Benchmark for Na6ZnS4 (P63mc)

### Band gap
| source | value | notes |
|---|---|---|
| lab | 3.47 eV | diffuse reflectance |
| r2SCAN meta-GGA | 2.75 eV | calculated |
| HSE06@PBE | 3.22 eV | calculated |
| r²SCAN+rVV10 | 2.69 eV | calculated |
| HSE06 hybrid DFT | 3.24 eV | calculated |
| DD-RSH-CAM with spin-orbit coupling | 4.47 eV | calculated |
| r²SCAN+D3(BJ) | 2.75 eV | calculated |
| DFT (PBEsol) | 2.12 eV | calculated |
| DFT-LDA | 2.00 eV | calculated |